First-principles data

| Compound | Symmetry | Method | Remark | Result | experimental value |
|---|---|---|---|---|---|
| BaMg2Si2 | I4/mmm | optB86b-vdW | - | energy of formation -0.40 eV per atom | - |
| AgHgAsS3 | Cc | r2SCAN+rVV10 | - | density 6.05 g/cm³; energy above competing phases 2 meV/atom; cohesive energy 2.90 eV/atom | density 6.11 g/cm³ (laffittite) |
| NaSr₂LaTi₄O₁₂ | P4̄2m, no. 111 | DFT-HSE06 | - | volume 11.6 Å³ per atom | - |
| TlScS₂ | P6₃/mmc, no. 194 | r2SCAN+rVV10 | - | energy of formation -1.61 eV per atom | - |
| MgZn3S4 | I-42m | DFT-HSE06 | - | calculated least direct gap 3.56 eV; density 3.51 g/cm³; energy above competing phases 13 meV/atom | Zn0.75Mg0.25S (alloy, P63mc): band gap 3.95 eV (film, 300 K, optical transmission) |
| Hf₃ZnN | Cmcm, no. 63 | DFT-r2SCAN | - | shear modulus 104 GPa; Young's modulus 256 GPa | - |
| zircon-type scandium phosphate | - | the Bethe-Salpeter equation for an X-ray absorption spectrum (on r2SCAN's bands) | - | cross-section at the first peak of the O K edge by the Bethe-Salpeter equation 1.16 Mb | - |
| zinc cyanamide (ZnCN₂) | I4̄2d, no. 122 | DFT-r2SCAN | - | shear modulus 24 GPa; Young's modulus 65 GPa | - |
| ZrSnSe₄ | Imm2, no. 44 | AMSET without the carriers' screening of phonons (r2SCAN's bands fitted to HSE06's, with spin-orbit coupling) | - | share of polar phonons in the pure crystal's scattering of electrons at 600 K 81 %; ratio of the best axis's peak power factor with electrons at 600 K by AMSET to the worst axis's at that doping 203.0; peak power factor with electrons at 600 K by AMSET along the best axis 74.7 μW/(cm K²); conductivity with 10¹⁹ electrons per cm³ at 600 K by AMSET 24 S/cm; mobility with 10¹⁹ electrons per cm³ at 600 K by AMSET 15 cm²/(V s) | - |
| Sc₃CoGe₃ | C2/m, no. 12 | DFT-r2SCAN | - | bulk modulus 106 GPa | - |
| CdGa₂GeAs₄(211) slab | I4̄2m, no. 121 | r2SCAN+rVV10 | - | surface energy 0.83 J/m² | - |
| Cs₂SnSe₃ | C2/m, no. 12 | DFT-r2SCAN | - | lattice thermal conductivity along a at 300 K by the Boltzmann equation in r2SCAN 0.24 W/(m K); lattice thermal conductivity along b at 300 K by the Boltzmann equation in r2SCAN 0.34 W/(m K); lattice thermal conductivity along c at 300 K by the Boltzmann equation in r2SCAN 0.22 W/(m K); free path beyond which half of the heat is carried at 300 K by the Boltzmann equation in r2SCAN 3.7 nm; mean lattice thermal conductivity with one isotope of each element at 300 K by the Boltzmann equation in r2SCAN 0.29 W/(m K); share of the heat-carrying phonons' scattering that is by four-phonon collisions at 300 K by the Boltzmann equation in r2SCAN 31.1 % | - |
| β-strontium imide | - | optB86b-vdW | - | net moment 0.00 μB per atom | - |
| Ir₃Cu(211) slab | Pm3̄m, no. 221 | DFT-r2SCAN | - | surface energy 2.35 J/m² | - |
| MnGeF₆ | Fm3̄m, no. 225 | HSE06 with independent particles | - | Abbe number on HSE06's bands 75.2; electronic permittivity by independent particles on HSE06's bands 1.92; absorption coefficient at 193 nm on HSE06's bands 4.74 per μm | - |
| Fe8Al | I4/mmm | DFT-r2SCAN | - | energy of formation -0.07 eV per atom | - |
| Zn₂SnS₄(101) slab | I4̄2m, no. 121 | DFT-r2SCAN | - | surface energy 0.37 J/m² | - |
| double perovskite barium manganese tungstate | - | DFT-HSE06 | without scattering by spins | lattice thermal conductivity along a at 300 K by the Boltzmann equation in HSE06 3.77 W/(m K); lattice thermal conductivity along b at 300 K by the Boltzmann equation in HSE06 3.77 W/(m K); lattice thermal conductivity along c at 300 K by the Boltzmann equation in HSE06 3.77 W/(m K); mean lattice thermal conductivity with one isotope of each element at 300 K by the Boltzmann equation in HSE06 3.78 W/(m K); lattice thermal conductivity in its best direction at 300 K by the Boltzmann equation in HSE06 3.77 W/(m K) | - |
| CaHo₂Zn₃ | P4/mmm, no. 123 | DFT-r2SCAN | - | density 6.92 g/cm³; energy above competing phases 7 meV/atom; states at Fermi level 0.68 per eV per atom | - |
| Ba₄Zn₃Ga | Pmm2, no. 25 | r2SCAN+rVV10, from the Fermi surface | - | mean plasma frequency 2.44 eV | - |
| YInSe₃ | R3m, no. 160 | HSE06, with r2SCAN's spin-orbit correction | - | calculated band gap in the photodiode 1.35 eV | - |
| MgHg₂Cd₂Te₅ | I4̄m2, no. 119 | perturbation theory (r2SCAN) | - | electronic permittivity, as AMSET was given it 8.8 | - |
| Mg₅Rh₂(101̄1) slab | P6₃/mmc, no. 194 | DFT-PBEsol | - | work function 3.54 eV | - |
| h-yttrium indium oxide | - | HSE06, with r2SCAN's spin-orbit correction | - | calculated band gap in the photodiode 3.57 eV | - |